DFT results

When MoTaSi$_2$As$_2$ (P4mm, No. 99) is calculated with DFT-PBEsol, the second-order elastic constant C$_{33}$ is 339.9 GPa, the second-order elastic constant C$_{44}$ is 114.7 GPa, the ħω_p (directional average) is 3.421 eV, the ab-plane unscreened plasma frequency is 3.437 eV, the c-axis Drude plasma frequency is 3.388 eV and the ρ × λ (directional average) is 18.82 10⁻¹⁶ Ω m².
When AlRuTi$_6$C$_4$ (P-6m2, No. 187) is calculated with DFT-PBEsol, the second-order elastic constant C$_{33}$ is 362.6 GPa, the second-order elastic constant C$_{44}$ is 76.25 GPa, the ν$_H$ is 0.259, the speed of sound (longitudinal, polycrystalline) is 8.025 km s⁻¹, the polycrystalline transverse sound velocity is 4.576 km s⁻¹ and the Debye temperature Θ$_D$ from the average sound velocity is 661.9 K.
We ran DFT-r2SCAN on chalcopyrite copper gallium diselenide (I-42d, No. 122) (pressurized to 0.5 GPa) and found that its second-order elastic constant C$_{33}$ is 100.8 GPa, its second-order elastic constant C$_{44}$ is 44.37 GPa, its ν$_H$ is 0.304, its speed of sound (longitudinal, polycrystalline) is 4.558 km s⁻¹, its polycrystalline transverse sound velocity is 2.417 km s⁻¹ and its Debye temperature Θ$_D$ from the average sound velocity is 288.3 K. Experiment gives CuGaSe2 (I-42d) at ambient pressure a Debye temperature of 262 K (calorimetric, specific heat).
When AlRu$_3$Ta$_2$ (P4/mmm, No. 123) is calculated with DFT-PBEsol, the second-order elastic constant C$_{33}$ is 383.1 GPa, the second-order elastic constant C$_{44}$ is 106.3 GPa, the ħω_p (directional average) is 3.990 eV, the ab-plane unscreened plasma frequency is 4.777 eV, the c-axis Drude plasma frequency is 1.458 eV and the ρ × λ (directional average) is 12.19 10⁻¹⁶ Ω m².
When Al$_3$WTi$_2$ (P-3m1, No. 164) is calculated with DFT-PBEsol, the second-order elastic constant C$_{33}$ is 339.7 GPa, the second-order elastic constant C$_{44}$ is 54.54 GPa, the ħω_p (directional average) is 3.207 eV, the ab-plane unscreened plasma frequency is 2.418 eV, the c-axis Drude plasma frequency is 4.378 eV and the ρ × λ (directional average) is 21.86 10⁻¹⁶ Ω m².
When CaTi2Pt2 (I4/mmm) is calculated with DFT-PBEsol, the second-order elastic constant C$_{33}$ is 172.9 GPa, the second-order elastic constant C$_{44}$ is 38.91 GPa, the ν$_H$ is 0.346, the speed of sound (longitudinal, polycrystalline) is 4.523 km s⁻¹, the polycrystalline transverse sound velocity is 2.193 km s⁻¹ and the Debye temperature Θ$_D$ from the average sound velocity is 271.8 K.
When Rb4SSe (P4/mmm) is calculated with vdW-DF-cx, the second-order elastic constant C$_{33}$ is 32.63 GPa, the second-order elastic constant C$_{44}$ is 5.87 GPa, the ν$_H$ is 0.327, the speed of sound (longitudinal, polycrystalline) is 3.057 km s⁻¹, the polycrystalline transverse sound velocity is 1.551 km s⁻¹ and the Debye temperature Θ$_D$ from the average sound velocity is 151.1 K.
When InMg$_3$Ba$_2$ (R-3m, No. 166) is calculated with DFT-HSE06, the second-order elastic constant C$_{33}$ is 46.43 GPa, the second-order elastic constant C$_{44}$ is 16.10 GPa, the ν$_H$ is 0.241, the speed of sound (longitudinal, polycrystalline) is 3.450 km s⁻¹, the polycrystalline transverse sound velocity is 2.015 km s⁻¹ and the Debye temperature Θ$_D$ from the average sound velocity is 207.5 K.
When GaAg$_2$Y$_3$ (P4/mmm, No. 123) is calculated with HSE12s, the second-order elastic constant C$_{33}$ is 105.4 GPa, the second-order elastic constant C$_{44}$ is 42.82 GPa, the ν$_H$ is 0.273, the speed of sound (longitudinal, polycrystalline) is 4.207 km s⁻¹, the polycrystalline transverse sound velocity is 2.351 km s⁻¹ and the Debye temperature Θ$_D$ from the average sound velocity is 270.4 K.
When NiHf$_6$Ge$_2$ (P-62m, No. 189) is calculated with DFT-HSE06, the second-order elastic constant C$_{33}$ is 165.1 GPa, the second-order elastic constant C$_{44}$ is 102.9 GPa, the ν$_H$ is 0.270, the speed of sound (longitudinal, polycrystalline) is 4.401 km s⁻¹, the polycrystalline transverse sound velocity is 2.469 km s⁻¹ and the Debye temperature Θ$_D$ from the average sound velocity is 306.1 K.
We ran DFT-PBEsol on BaFeAsO6 (P312) (remark: not the ground state) and found that its second-order elastic constant C$_{33}$ is 146.4 GPa, its second-order elastic constant C$_{44}$ is 39.47 GPa, its max. atomic spin moment m$_s$ is 2.182 μ_B, its ν$_H$ is 0.312, its speed of sound (longitudinal, polycrystalline) is 5.891 km s⁻¹ and its polycrystalline transverse sound velocity is 3.077 km s⁻¹.
When Mg$_3$Ir$_2$Rh (P4/mmm, No. 123) is calculated with DFT-PBEsol, the second-order elastic constant C$_{33}$ is 188.1 GPa, the second-order elastic constant C$_{44}$ is 100.3 GPa, the ν$_H$ is 0.310, the speed of sound (longitudinal, polycrystalline) is 4.671 km s⁻¹, the polycrystalline transverse sound velocity is 2.449 km s⁻¹ and the Debye temperature Θ$_D$ from the average sound velocity is 333.3 K.
We ran DFT-PBEsol on Zn$_3$RhPt$_2$Zr$_3$ (P-62m, No. 189) and found that its second-order elastic constant C$_{33}$ is 146.1 GPa, its second-order elastic constant C$_{44}$ is 70.37 GPa, its ν$_H$ is 0.368, its speed of sound (longitudinal, polycrystalline) is 4.500 km s⁻¹, its polycrystalline transverse sound velocity is 2.059 km s⁻¹ and its Debye temperature Θ$_D$ from the average sound velocity is 270.2 K.
We ran DFT-PBEsol on GaAl2PBi2 (P3m1) and found that its second-order elastic constant C$_{33}$ is 102.9 GPa, its second-order elastic constant C$_{44}$ is 22.46 GPa, its ν$_H$ is 0.290, its speed of sound (longitudinal, polycrystalline) is 3.792 km s⁻¹, its polycrystalline transverse sound velocity is 2.061 km s⁻¹ and its Debye temperature Θ$_D$ from the average sound velocity is 225.8 K.
We ran DFT-HSE06 on InIr$_2$Zr (P4/mmm, No. 123) and found that its second-order elastic constant C$_{33}$ is 360.7 GPa, its second-order elastic constant C$_{44}$ is 86.18 GPa, its ν$_H$ is 0.311, its speed of sound (longitudinal, polycrystalline) is 4.842 km s⁻¹, its polycrystalline transverse sound velocity is 2.536 km s⁻¹ and its Debye temperature Θ$_D$ from the average sound velocity is 328.7 K.
We ran DFT-PBEsol on ScInB$_2$N$_4$ (I-42m, No. 121) and found that its second-order elastic constant C$_{33}$ is 466.9 GPa, its second-order elastic constant C$_{44}$ is 22.18 GPa and its ν$_H$ is 0.376.
When AlB$_3$P$_2$As$_2$ (P3m1, No. 156) is calculated with HSEsol, the second-order elastic constant C$_{33}$ is 363.4 GPa, the second-order elastic constant C$_{44}$ is 72.60 GPa, the ν$_H$ is 0.215, the Vickers hardness (empirical model) is 13.58 GPa, the speed of sound (longitudinal, polycrystalline) is 7.938 km s⁻¹ and the polycrystalline transverse sound velocity is 4.782 km s⁻¹.
When ScBaB$_2$O$_6$ (R-3, No. 148) is calculated with DFT-PBEsol, the second-order elastic constant C$_{33}$ is 82.39 GPa, the second-order elastic constant C$_{44}$ is 13.06 GPa, the ν$_H$ is 0.354, the speed of sound (longitudinal, polycrystalline) is 5.511 km s⁻¹, the polycrystalline transverse sound velocity is 2.622 km s⁻¹ and the Debye temperature Θ$_D$ from the average sound velocity is 374.5 K.
We ran DFT-PBEsol on Zr$_4$C$_2$AsSe (P-6m2, No. 187) and found that its second-order elastic constant C$_{33}$ is 308.9 GPa, its second-order elastic constant C$_{44}$ is 146.1 GPa, its ν$_H$ is 0.235, its speed of sound (longitudinal, polycrystalline) is 6.690 km s⁻¹, its polycrystalline transverse sound velocity is 3.937 km s⁻¹ and its Debye temperature Θ$_D$ from the average sound velocity is 515.6 K.
We ran DFT-PBEsol on Cu$_7$Ru (P4/mmm, No. 123) and found that its second-order elastic constant C$_{33}$ is 211.0 GPa, its second-order elastic constant C$_{44}$ is 96.18 GPa, its ν$_H$ is 0.369, its speed of sound (longitudinal, polycrystalline) is 5.120 km s⁻¹, its polycrystalline transverse sound velocity is 2.335 km s⁻¹ and its Debye temperature Θ$_D$ from the average sound velocity is 345.5 K.
We ran DFT-PBEsol on Ni$_3$SbSn$_2$ (P6/mmm, No. 191) and found that its second-order elastic constant C$_{33}$ is 215.1 GPa, its second-order elastic constant C$_{44}$ is 61.50 GPa, its ħω_p (directional average) is 5.130 eV, its ab-plane unscreened plasma frequency is 4.544 eV, its c-axis Drude plasma frequency is 6.138 eV and its ρ × λ (directional average) is 10.28 10⁻¹⁶ Ω m².
When LiSr$_2$O$_2$Br (R-3m, No. 166) is calculated with DFT-PBEsol, the second-order elastic constant C$_{33}$ is 88.72 GPa, the second-order elastic constant C$_{44}$ is 12.44 GPa, the ν$_H$ is 0.339, the speed of sound (longitudinal, polycrystalline) is 4.482 km s⁻¹, the polycrystalline transverse sound velocity is 2.214 km s⁻¹ and the Debye temperature Θ$_D$ from the average sound velocity is 266.3 K.
We ran DFT-PBEsol on SrIrCoSi2 (I-4m2) and found that its second-order elastic constant C$_{33}$ is 121.4 GPa, its second-order elastic constant C$_{44}$ is 90.77 GPa, its ħω_p (directional average) is 3.847 eV, its ab-plane unscreened plasma frequency is 3.380 eV, its c-axis Drude plasma frequency is 4.643 eV and its ρ × λ (directional average) is 19.04 10⁻¹⁶ Ω m².
We ran DFT-PBEsol on RhNaCl$_6$ (R-3, No. 148) and found that its second-order elastic constant C$_{33}$ is 39.13 GPa, its second-order elastic constant C$_{44}$ is 7.39 GPa, its ν$_H$ is 0.359, its speed of sound (longitudinal, polycrystalline) is 3.159 km s⁻¹, its polycrystalline transverse sound velocity is 1.482 km s⁻¹ and its Debye temperature Θ$_D$ from the average sound velocity is 176.0 K.
When Sn$_3$Ag$_2$Ba (P6/mmm, No. 191) is calculated with DFT-PBEsol, the second-order elastic constant C$_{33}$ is 114.0 GPa, the second-order elastic constant C$_{44}$ is 13.01 GPa, the ν$_H$ is 0.374, the speed of sound (longitudinal, polycrystalline) is 3.183 km s⁻¹, the polycrystalline transverse sound velocity is 1.426 km s⁻¹ and the Debye temperature Θ$_D$ from the average sound velocity is 161.3 K.
We ran DFT-PBEsol on SnTiScN (P-6m2, No. 187) and found that its second-order elastic constant C$_{33}$ is 264.2 GPa, its second-order elastic constant C$_{44}$ is 91.36 GPa, its ν$_H$ is 0.234, its speed of sound (longitudinal, polycrystalline) is 6.408 km s⁻¹, its polycrystalline transverse sound velocity is 3.774 km s⁻¹ and its Debye temperature Θ$_D$ from the average sound velocity is 502.9 K.
We ran DFT-PBEsol on Zr3MoIn2C2 (P3m1) and found that its second-order elastic constant C$_{33}$ is 247.7 GPa, its second-order elastic constant C$_{44}$ is 92.27 GPa, its ν$_H$ is 0.232, its speed of sound (longitudinal, polycrystalline) is 5.853 km s⁻¹, its polycrystalline transverse sound velocity is 3.458 km s⁻¹ and its Debye temperature Θ$_D$ from the average sound velocity is 444.8 K.
We ran DFT-PBEsol on Ba2BO3Cl (P-3m1) and found that its second-order elastic constant C$_{33}$ is 76.01 GPa, its second-order elastic constant C$_{44}$ is 14.24 GPa, its largest normal-mode wavenumber at the simulation cell's Brillouin-zone center is 1208 cm^-1, its ν$_H$ is 0.311, its speed of sound (longitudinal, polycrystalline) is 4.329 km s⁻¹ and its polycrystalline transverse sound velocity is 2.265 km s⁻¹.
We ran DFT-PBEsol on IrHfCa (P4/nmm, No. 129) and found that its second-order elastic constant C$_{33}$ is 81.58 GPa, its second-order elastic constant C$_{44}$ is 11.41 GPa, its ħω_p (directional average) is 3.121 eV, its ab-plane unscreened plasma frequency is 3.559 eV, its c-axis Drude plasma frequency is 1.970 eV and its ρ × λ (directional average) is 16.38 10⁻¹⁶ Ω m².
When Ta$_3$NaCs$_2$O$_9$ (P-3m1, No. 164) is calculated with DFT-PBEsol, the second-order elastic constant C$_{33}$ is 327.4 GPa, the second-order elastic constant C$_{44}$ is 133.3 GPa, the ν$_H$ is 0.244, the speed of sound (longitudinal, polycrystalline) is 6.624 km s⁻¹, the polycrystalline transverse sound velocity is 3.856 km s⁻¹ and the Debye temperature Θ$_D$ from the average sound velocity is 538.3 K.
When Ag$_2$PbSe$_2$ (P-3m1, No. 164) is calculated with vdW-DF2, the second-order elastic constant C$_{33}$ is 63.38 GPa, the second-order elastic constant C$_{44}$ is 12.17 GPa, the ν$_H$ is 0.360, the speed of sound (longitudinal, polycrystalline) is 2.915 km s⁻¹, the polycrystalline transverse sound velocity is 1.362 km s⁻¹ and the Debye temperature Θ$_D$ from the average sound velocity is 150.1 K.
We ran DFT-HSE06 on Nb4Ru (R-3m) and found that its second-order elastic constant C$_{33}$ is 273.0 GPa, its second-order elastic constant C$_{44}$ is 97.64 GPa, its largest normal-mode wavenumber at the simulation cell's Brillouin-zone center is 254.6 cm^-1, its ν$_H$ is 0.344, its speed of sound (longitudinal, polycrystalline) is 5.835 km s⁻¹ and its polycrystalline transverse sound velocity is 2.844 km s⁻¹.